Calculated properties

- Sn4GeSi4C3 in Cm: MACE-MPA-0 (machine-learned potential) (remark: doubtful: it relaxed to a cell whose proportions differ from the given one's by over 8%) incompressibility 75 GPa
- CdPb2Cl6 in P-31m: DFT-PBEsol incompressibility 38 GPa
- Hf3Zr3CN5 in P31m: PET-MAD-S 1.6 (machine-learned potential) incompressibility 240 GPa
- Fe3Co5Pt8 in Amm2: MACE-MPA-0 (machine-learned potential) incompressibility 224 GPa
- ZrTiSi2 in Pmc21: SevenNet-l3i5 (machine-learned potential) incompressibility 143 GPa
- WMoSi4 in Cmmm: MACE-MPA-0 (machine-learned potential) incompressibility 277 GPa
- InGaBAl3P6 in Cm: DFT-PBEsol incompressibility 88 GPa
- Ru2CoNi in Pmmm: DFT-PBEsol incompressibility 290 GPa
- ZrV2O6H2 in P-3m1: MACE-MPA-0+D3(BJ) (machine-learned potential) (remark: doubtful: it relaxed to a cell whose proportions differ from the given one's by over 8%) incompressibility 43 GPa
- AlGaP2 in P-4m2: DFT-PBEsol (remark: doubtful) incompressibility 86 GPa
- Hf3SnC4 in P-43m: PET-OMat-S (machine-learned potential) incompressibility 137 GPa
- GaB3P4 in P-43m: DFT-PBEsol incompressibility 139 GPa
- AlGaSb2 in Cm: MACE-MPA-0 (machine-learned potential) incompressibility 51 GPa
- cadmium selenide (CdSe) in P4/nmm: r2SCAN+D4 incompressibility 29 GPa [measured: CdSe (wurtzite, P63mc): bulk modulus = 53 GPa]
- Sb2SeTe2 in Pm: MACE-MPA-0+D3(BJ) (machine-learned potential) incompressibility 33 GPa [measured: Sb2SeTe2 (R-3m): bulk modulus = 44 GPa (powder, high-pressure X-ray diffraction)]
- Sb4Se3TeS2 in Pm: PBE+D3(BJ) incompressibility 37 GPa